DFT results

When Cs2MgH4 in I4/mmm (+0.8% uniaxial strain along [100]) is calculated with hybrid DFT (HSE06), the calculated direct band gap is 4.184 eV, the energy difference ΔE with respect to the unstrained lattice is 0.121 meV atom⁻¹ and the uniaxial stress (+ tensile, − compressive) is 0.243 GPa.

When Hf2PbSrO6 in No. 44 (-2% uniaxial strain along [001]) is calculated with hybrid DFT (HSE06), the calculated direct band gap is 4.802 eV.

When NiAs-type baria in No. 194 (-2% biaxial strain in the (10-10) plane) is calculated with hybrid DFT (HSE06), the calculated direct band gap is 3.734 eV. Experimentally, unstrained BaO (NaCl type, Fm-3m) has a smallest direct gap of 3.98 eV (single crystal, 2 K, direct gap at X point).

We ran DFT (PBEsol) on CdMgSTe in No. 156 (+0.5% uniaxial strain along [0001]) and found that its calculated direct band gap is 0.537 eV.

We ran HISS+SOC on aluminium orthovanadate in No. 63 (on the lattice of ScVO4) and found that its calculated direct band gap is 5.065 eV.

We ran DFT (LDA) on ordered Mg0.5Zn0.5Se in No. 156 and found that its calculated direct band gap is 1.590 eV.

When HfSr2O4 in No. 55 is calculated with r2SCAN0+SOC, the calculated direct band gap is 6.040 eV.

We ran hybrid DFT (HSE06) on InTlCuAgS4 in No. 82 and found that its calculated direct band gap is 0.611 eV and its direction-averaged hole mass mh (harmonic mean) is 0.270 m₀.

When bismuth thioiodide in No. 156 is calculated with GW (G0W0@r2SCAN), the calculated direct band gap is 2.812 eV. As measured, BiSI (Pnma) has a smallest direct gap of 1.63 eV (room-temperature photoluminescence peak).

When ordered Mg0.2Cd0.8O in No. 87 (-2% biaxial strain in the (100) plane) is calculated with hybrid DFT (HSE06), the calculated direct band gap is 2.713 eV and the average in-plane stress (tensile positive) is -4.739 GPa.

We ran DFT (r2SCAN) on CuNaSe in No. 63 (at 4 GPa) and found that its calculated direct band gap is 2.164 eV.

We ran hybrid DFT (HSE06) on Al2InNAs2 in No. 44 (-2.25% biaxial strain in the (100) plane) and found that its calculated direct band gap is 1.115 eV, its energy difference ΔE with respect to the unstrained lattice is 12.12 meV atom⁻¹ and its average in-plane stress (tensile positive) is -4.436 GPa.

We ran r2SCAN+D4 on CuC2NH2Br in No. 2 (+2.4% biaxial strain in the (010) plane, other dimensions held) and found that its calculated direct band gap is 1.247 eV.

When iron digermanide in No. 136 is calculated with GW (G0W0@HSE06), the calculated direct band gap is 1.440 eV.

We ran DFT (LDA) on ordered Cd0.25Zn0.75O in No. 160 (-2.4% biaxial strain in the (11-20) plane) (remark: doubtful: the gap is so narrow that the bands may be crossed or inverted) and found that its calculated direct band gap is 0.122 eV. When Cd0.25Zn0.75O (alloy, P63mc) is measured, the band gap is 2.46 eV (film, near-band-edge luminescence).

When PbCd3Te4 in No. 25 (on the lattice of Cd3HgTe4) is calculated with hybrid DFT (HSE06), the calculated direct band gap is 2.179 eV.

When PbCdF6 in No. 148 is calculated with hybrid DFT (HSE06) (remark: doubtful: it relaxed to a cell whose proportions differ from the given one's by over 8%), the calculated direct band gap is 4.260 eV.

We ran DFT (PBEsol) on chalcopyrite zinc silicon diarsenide and found that its calculated direct band gap is 1.030 eV. In experiments on it, the smallest direct gap is 2.13 eV (chalcopyrite, 298 K).

When Ba4Tl3InBi4 in Cm (on the lattice of Ba4Tl3InSb4) is calculated with rev-vdW-DF2, the calculated direct band gap is 0.893 eV.

We ran DFT (r2SCAN) on VAu3SSe3 in No. 160 and found that its calculated direct band gap is 0.903 eV.

We ran hybrid DFT (HSE06) on BiYNa2O4 in No. 10 (at 7.5 GPa) and found that its calculated direct band gap is 3.525 eV.

When IrSbTe in No. 198 is calculated with M11, the calculated direct band gap is 5.925 eV.

We ran hybrid DFT (HSE06) on Ga2AlAs2Sb in No. 156 and found that its calculated direct band gap is 0.508 eV.

We ran HSE12s on InRu2Ta in No. 225 (remark: doubtful) and found that its calculated direct band gap is 0.630 eV.